Calculations on orthorhombic cadmium indium selenide (CdIn2Se4) (Ama2) with GGA-PBE yield a formation energy per atom of -0.56 eV per atom.
In experiments on unstrained GaAs (zincblende, F-43m), the band gap is 1.43 eV. Calculations on wurtzite gallium(III) arsenide (P63mc) (-1.5% uniaxial strain along [11-20]) with HSE06@PBE yield a calculated bandgap energy of 1.34 eV.
With PBEsol0, we obtain for LaBiGa2O6 (P-3m1) a calculated minimum direct energy gap of 4.540 eV.
Measurements on AgCd (Pm-3m) find a volume of 18.46 Å³/atom (diffraction). With PBE+D3, we obtain for B2 AgCd a volume per atom of 18.9 A^3/atom.
Calculations on orthorhombic Ga4P2AsSb (Pmm2) (-2% biaxial strain in the (100) plane) with GGA-PBE yield a volume per atom of 23.0 A^3/atom.
Calculations on SnSi9 (R3m) (on the lattice of GeSi9) with GGA-PBE yield a mean nearest-neighbour distance of 2.345 Å and a Sn-site bond length averaged over the 4 nearest neighbours of 2.502 Å.
With GGA-PBE, we obtain for Fe2CoNiB4 (Pm) (+1% biaxial strain in the (001) plane) a maximum first-shell bond length around iron of 2.176 Å and a lattice strain Δd/d_0 of the (001) planes of -1.242 %.
With HSE06@PBE, we obtain for rhombohedral Cd2SeTe (R3m) (-2.4% biaxial strain in the (0001) plane) a calculated bandgap energy of 0.82 eV.
Calculations on trigonal Cr3TaCN3 (P3m1) (-1.6% uniaxial strain along [0001]) with PET-MAD-S 1.6 (machine-learned potential) (remark: without LO-TO splitting) yield a highest Γ-point phonon frequency of 735 cm-1.
Calculations on Ge2Y2O5 (P-3m1) with DFT-LDA yield a volume per atom of 14.1 A^3/atom.
Calculations on hexagonal Pt6TiSi2 (P-6) (-2% biaxial strain in the (0001) plane) with rSCAN yield a volume per atom of 14.9 A^3/atom.
Calculations on SnTiTe4 (P-3m1) with r2SCAN meta-GGA yield an electronic DOS in a window of about ±0.2 eV centered on the Fermi energy of 0.404 states/eV per atom.
With PET-MAD-S 1.6 (machine-learned potential), we obtain for orthorhombic CsSbI4 (Cmmm) a volume per atom of 54.9 A^3/atom.
As measured, LiInS2 (Pna21) has a volume of 22.43 Å³/atom (diffraction). Calculations on LiInS2 (P3m1) with GGA-PBEsol yield a volume per atom of 22.4 A^3/atom.
Calculations on tetragonal TaFePtNi (P4mm) with GGA-PBE yield a formation energy per atom of -0.24 eV per atom.
Calculations on monoclinic CuAl3 (C2/m) (+2.4% uniaxial strain along [100]) with RPBE yield a frequency of the lowest Γ-point optical mode (negative values denote imaginary frequencies) of 106.0 cm-1.